Benchmark for ThRh2 (P63/mmc)

Lattice constant c. Calculations give 5.927 Å with r2SCAN. Measurements give 5.849 Å (Ni2In type).

Volume. Calculations give 19.31 Å³/atom with optB88-vdW, 19.23 Å³/atom with PBE, 18.93 Å³/atom with r2SCAN, 18.4 Å³/atom with PBEsol, 19.28 Å³/atom with PET-OMat-S (machine-learned potential), 18.9 Å³/atom with r²SCAN+SOC and 19.31 Å³/atom with MACE-MPA-0 (machine-learned potential). Experiment gives 18.09 Å³/atom (diffraction).

Lattice constant a. Calculations give 4.704 Å with r2SCAN. Experiment gives 4.629 Å (Ni2In type).